Calculated properties

crystal, symmetry, system, method, result, experimental value
VS2, P-3m1, "sheet, 1 layer", DFT-LDA, density of states within about 0.2 eV of the Fermi level 0.763 states/eV per atom, -
Al2Co2Ti, I4mm, "(110) face, 4.0 Å thick film", revPBE, density of states within about 0.2 eV of the Fermi level 0.996 states/eV per atom, -
Ni, -, -, DFT (PBE), density of states within about 0.2 eV of the Fermi level 1.609 states/eV per atom; mean Fermi velocity 2.946 10⁵ m/s; spin polarisation near the Fermi level -79.35 %; largest spin moment on one atom 0.676 μB, "ordered moment = 0.62 μB (for Ni, neutron scattering)"
Ni2GeSi, P21/m, -, r2SCAN meta-GGA, density of states within about 0.2 eV of the Fermi level 0.291 states/eV per atom, -